Calculated properties

BiSbSe3 [No. 160], at 2 gigapascals by DFT (PBEsol) -> volume 24.9 Å³ per atom
zinc-blende AlP, +0.8% equibiaxial strain in (111) by MACE-MPA-0 (machine-learned potential) -> volume 20.9 Å³ per atom
B20 MnSi by PET-OMat-S (machine-learned potential) -> energy of formation -0.49 eV per atom [experiment: formation enthalpy = -14.48 kcal/mol, or -0.314 eV/atom (298 K)]
ScB5P6 [No. 189] by GFN1-xTB (tight binding) (remark: without LO-TO splitting) -> top optical phonon 878 cm⁻¹
Si4CGe3 [No. 38], uniaxially strained by +1% along [010] by revPBE -> density of states within about 0.2 eV of the Fermi level 0.116 states/eV per atom
anatase HfO2 [I41/amd] by GW (G0W0@PBEsol) -> theoretical smallest direct gap 6.760 eV [experiment: HfO2 (monoclinic, P21/c): smallest direct gap = 5.61 eV (powder, 300 K, diffuse reflectance)]
SrNi2Mn2O8 [No. 148] by PBE+U -> energy of formation -1.69 eV per atom
ScCd2 [I41/amd] by DFT (PBE) -> density 6.769 g/cm³, mean distance to the nearest neighbour 3.099 Å, lattice constant a 4.484 Å, lattice constant c 26.34 Å, mean distance from the Cd site to its 12 nearest neighbours 3.143 Å
AuCuAl4 [I422], -1% uniaxial strain along [001] by DFT (PBEsol) -> density of states within about 0.2 eV of the Fermi level 0.333 states/eV per atom, energy relative to the unstrained cell 0.898 meV/atom, uniaxial stress, positive in tension -1.817 GPa
In4C2Sn [R3m], +4.5% biaxial strain in the (0001) plane, other dimensions held by rev-vdW-DF2 -> density of states within about 0.2 eV of the Fermi level 0.310 states/eV per atom, energy relative to the unstrained cell 31.46 meV/atom, mean in-plane stress, positive in tension 5.014 GPa
SiGe [No. 25], +3% equibiaxial strain in (001) by DFT (r2SCAN) (remark: without LO-TO splitting) -> top optical phonon 458 cm⁻¹ [experiment: Si0.5Ge0.5 (diamond-type random alloy, Fd-3m): highest zone-centre phonon = 490 cm⁻¹ (film, 300 K, Raman scattering)]
Hf6C5N [No. 12] by PET-OMat-S (machine-learned potential) -> bulk modulus 240 GPa
WC-type NbN [No. 187], at 8 gigapascals by DFT (PBE) -> volume 10.7 Å³ per atom [experiment: NbN (P-6m2) at ambient pressure: volume = 10.44 Å³/atom (diffraction)]
Y5AlP6 [P-6m2] by PET-MAD-S 1.6+D3(BJ) (machine-learned potential) -> shear modulus (Hill average) 16.71 GPa, Young's modulus (Hill average) 46.39 GPa, elastic constant C11 91.02 GPa, elastic constant C12 83.06 GPa, elastic constant C13 26.46 GPa, elastic constant C33 168.2 GPa
TiTa5Ru6 [No. 10], -1% equibiaxial strain in (010) by DFT (r2SCAN) -> volume 15.4 Å³ per atom
CaBaHfZrO6 [No. 6], uniaxially strained by +2% along [100] by DFT (PBEsol) (remark: doubtful) -> hole mass (harmonic mean over directions) 2.074 m_e